DFT results

Task: estimate the PET-OMAD-S (machine-learned potential) result for AgAuTe (space group #70).
Answer: mean atomic volume 26 Å^3/atom

Q: What does RPBE give for Na2MnCl4 (space group #55) (spins antiparallel between neighbouring (010) planes)?
A: The computed electronic band gap is 2.6 eV.

Task: estimate the PBEsol result for HfTi3O8 (space group #12) (under uniaxial strain of -3% in the [010] direction).
Answer: mh* (harmonic average over directions) 5.234 m_e, E(ε) − E(0) 12.69 meV atom⁻¹ and uniaxial stress σ (positive in tension) -12.51 GPa

Q: What does MACE-MPA-0 (machine-learned potential) give for Ba3HfTi2O9 (space group #38)?
A: The formation enthalpy is -3.3 eV atom⁻¹.

Task: estimate the PBEsol result for a two-dimensional crystal of In3GaTe2Se2 (uniaxial strain of +1% in the sheet plane, transverse to the shortest primitive vector).
Answer: electron effective mass m* 0.18 m_e

Q: What does MACE-MPA-0 (machine-learned potential) give for MoN (space group #194)?
A: The mean atomic volume is 10 Å^3/atom.
In experiments on MoN (P63mc), the volume is 10.01 Å³/atom (diffraction).

Task: estimate the MACE-MPA-0 (machine-learned potential) result for MgCd2S2Se (space group #156) (biaxially strained by -1.6% in the (11-20) plane).
Answer: E(ε) − E(0) 3.028 meV atom⁻¹ and mean biaxial stress (tension positive) -1.138 GPa

Q: What does PBE give for MgSnSi2O7 (space group #5)?
A: The K0 is 148 GPa.

Task: estimate the LDA result for 1T-MoS2.
Answer: mean atomic volume 16 Å^3/atom
When MoS2 (R3m) is measured, the volume is 17.73 Å³/atom (diffraction).

Task: estimate the PBEsol result for Mo2IrCu (space group #25) (under 4 GPa pressure).
Answer: DOS at EF 0.683 states/eV per atom and average vF 4.025 10⁵ m/s

Task: estimate the PBE result for ZnTe (space group F-43m).
Answer: GH 22.50 GPa, Young's modulus (Voigt–Reuss–Hill average) 57.72 GPa, elastic stiffness constant C11 64.08 GPa, elastic stiffness constant C12 34.29 GPa and elastic stiffness constant C44 29.67 GPa
Experimentally, it has a shear modulus of 23 GPa (polycrystal, 298 K), a Young's modulus of 64 GPa (zincblende, isotropic polycrystal average), a C11 of 71.1 GPa (298 K), a C12 of 40.7 GPa (300 K) and a C44 of 31.3 GPa (298 K).

Q: What does HSE06 give for In5Ga3Te8 (space group #5) (shear strain of +1.5% between the [100] and [010] directions)?
A: The computed smallest direct gap is 0.900 eV.

Q: What does PBEsol give for a two-dimensional crystal of MoZrTaS6 (with the lattice vectors of MoZrTaSe6) (remark: doubtful)?
A: The work function Φ is 5.5 eV.

Task: estimate the PBE+U result for Ba2GdRu4Ge16 (space group I4/mmm).
Answer: maximum spin magnetic moment on a single atom 6.930 μ_B

Task: estimate the PBE result for VMoSi4 (space group Cmmm).
Answer: density ρ 5.414 g/cm³, mean NN distance 2.582 Å, unit-cell parameter a 4.506 Å, lattice constant b 7.844 Å, c 4.499 Å and mean bond length between the V site and its 10 nearest neighbours 2.600 Å

Task: estimate the rSCAN result for Al4P2AsSb (space group P-42m).
Answer: mean atomic volume 23 Å^3/atom

Q: What does PBE give for La4Y2O9 (space group #12)?
A: The mh* (harmonic average over directions) is 1.663 m_e.

Q: What does PET-OMat-S (machine-learned potential) give for ZrSiC2 (space group #160)?
A: The elastic stiffness constant C44 is 23.05 GPa, the isotropic Poisson ratio (VRH) is 0.341, the polycrystalline longitudinal elastic wave velocity vl is 7.165 km s⁻¹, the isotropic aggregate VS is 3.521 km s⁻¹ and the θD from elastic constants is 493.6 K.

Task: estimate the HSE06@PBE result for LaTaO4 (space group #115) (with the lattice vectors of LuTaO4).
Answer: computed smallest direct gap 3.479 eV

Q: What does vdW-DF-cx give for CoNiC2O6 (space group R-3) (remark: doubtful: it includes the strain energy of another functional's geometry)?
A: The formation enthalpy is -1.3 eV atom⁻¹.

Task: estimate the r2SCAN+D3(BJ) result for SnCdO2 (space group #99) (with the lattice vectors of SnZnO2).
Answer: computed smallest direct gap 1.282 eV

Q: What does GFN1-xTB (tight binding) give for Ti2NbVN4 (space group R3m) (+3% biaxial strain in the (10-10) plane)?
A: The mean atomic volume is 9 Å^3/atom.

Task: estimate the GFN1-xTB (tight binding) result for RuW7 (space group #229) (under uniaxial strain of -0.8% in the [111] direction).
Answer: E(ε) − E(0) 1.317 meV atom⁻¹ and uniaxial stress σ (positive in tension) -3.338 GPa

Q: What does PBE give for Ba3WS6 (space group #225)?
A: The density ρ is 4.444 g/cm³, the mean NN distance is 2.701 Å, the unit-cell parameter a is 10.56 Å and the average S-site bond length (first coordination sphere) is 2.374 Å.

Task: estimate the MACE-MPA-0+D3(BJ) (machine-learned potential) result for Li2BaTa2O7 (space group I4/mmm).
Answer: GH 67.13 GPa, Young's modulus (Voigt–Reuss–Hill average) 167.8 GPa, elastic stiffness constant C11 271.4 GPa, elastic stiffness constant C12 149.5 GPa, elastic stiffness constant C13 72.94 GPa and elastic stiffness constant C33 89.90 GPa

Task: estimate the PBEsol result for InVO4-V.
Answer: energy per atom referenced to the C2/m structure 19.36 meV atom⁻¹

Q: What does PBE give for HgZn3S3Se (space group #156)?
A: The unit-cell parameter a is 3.981 Å, the c is 13.15 Å, the density ρ is 5.258 g/cm³ and the mean NN distance is 2.402 Å.

Task: estimate the PBE result for CdZnTe2 (space group P3m1).
Answer: mean atomic volume 33 Å^3/atom

Q: What does PBE give for MgB2C2 (space group #164)?
A: The formation enthalpy is 0.0 eV atom⁻¹.

Q: What does PBE+D3(BJ) give for Si2CGe (space group #115) (biaxially strained by -1% in the (001) plane) (remark: without LO-TO splitting)?
A: The highest Γ-point phonon frequency is 637 cm⁻¹.

Task: estimate the PBE result for MgZnSe2 (space group #156) (remark: without LO-TO splitting).
Answer: highest Γ-point phonon frequency 281 cm⁻¹

Task: estimate the EAM (force field) result for fcc Cu.
Answer: GH 48.58 GPa, Young's modulus (Voigt–Reuss–Hill average) 130.5 GPa, elastic stiffness constant C11 170.4 GPa, elastic stiffness constant C12 123.1 GPa, elastic stiffness constant C44 78.28 GPa and isotropic Poisson ratio (VRH) 0.343
In the lab, it shows a shear modulus of 48.3 GPa (293 K, 99.9% purity), a Young's modulus of 120 GPa (hard drawn), a C11 of 168 GPa (fcc, single crystal), a C12 of 123 GPa (fcc, single crystal, 298 K), a C44 of 75.4 GPa (at room temperature, by averaging published measurements, on single crystals) and a Poisson's ratio of 0.34 (fcc, 293 K).